First-principles data

SevenNet-l3i5 (machine-learned potential) run on Mg3Ti2 in R-3m, on the lattice of Mg3Hf2 (remark: without LO-TO splitting) finished: highest optical phonon frequency at Γ = 234 cm-1
GGA-PBEsol run on CsF2K in R-3m, #166 (remark: without LO-TO splitting) finished: highest optical phonon frequency at Γ = 242 cm-1
r²SCAN run on BaB2HfO6 in R-3, -1% uniaxial strain along [11-20] finished: wavenumber of the lowest-lying optical phonon at the Brillouin zone centre (negative if imaginary) = 75.02 cm-1
GGA-PBEsol run on Hf3ZrAu4Al4 in Imm2 (remark: doubtful: it relaxed to a cell whose proportions differ from the given one's by over 8%) finished: longitudinal wave speed c_L in a polycrystal = 4.443 km s⁻¹, transverse elastic wave velocity in the polycrystal = 2.403 km s⁻¹, Θ_D (elastic) = 305.8 K
GGA-PBEsol run on Al5In in P4/mmm, #123 finished: electronic density of states near the Fermi level (within about 0.2 eV) = 0.441 states/eV per atom, directionally averaged bare plasma frequency = 11.60 eV, in-plane Drude plasma frequency = 11.94 eV, bare c-axis plasma frequency ω_p,c = 10.91 eV, bulk resistivity × MFP, directional mean = 5.485 10⁻¹⁶ Ω m², basal-plane resistivity scaling figure of merit (ρ_0λ) = 5.192 10⁻¹⁶ Ω m²
LDA run on BaCa2Mg in P4/mmm finished: cell volume per atom = 36.1 Å3/atom
r²SCAN+SOC run on Al4As3P in C2/m, #12 finished: electronic density of states near the Fermi level (within about 0.4 eV) = 0.302 states/eV per atom
r²SCAN run on Fe2PdPt in P4/mmm, #123 finished: electronic density of states near the Fermi level (within about 0.4 eV) = 0.617 states/eV per atom, spin polarisation in the vicinity of the Fermi level = -60.29 %, highest zone-center phonon frequency of the computed cell = 250.8 cm-1, largest on-site spin moment = 3.282 μ_B
HSE06 run on MgAs2 in I4122, at 1 GPa finished: computed band-gap energy = 1.53 eV
HSE06 run on AlNaSe4Si in I-4, #82 finished: formation energy per atom = -0.90 eV/atom
rigid-ion Morse (force field) run on Ruddlesden-Popper Ba2O4Sn, -1% uniaxial strain along [110] finished: cell volume per atom = 16.3 Å3/atom; vs experiment: unstrained Ba2O4Sn (I4/mmm): volume 16.17 Å³/atom (diffraction)
GGA-PBEsol run on CuRh3 in I4/mmm, #139 (remark: without LO-TO splitting) finished: highest optical phonon frequency at Γ = 255 cm-1
SG4 run on AgAuBeGeS4 in I-4, #82 finished: conduction-band effective mass = 0.12 m₀
HSE06 run on CuMg3Zn2 in Cmmm, #65 finished: computed band-gap energy = 0.00 eV
HSE06 run on C6MoNb2TaTi2 in C2, #5 finished: electronic density of states near the Fermi level (within about 0.4 eV) = 0.255 states/eV per atom, highest zone-center phonon frequency of the computed cell = 737.4 cm-1
r²SCAN run on Hf5Se in C2/m finished: formation energy per atom = -0.20 eV/atom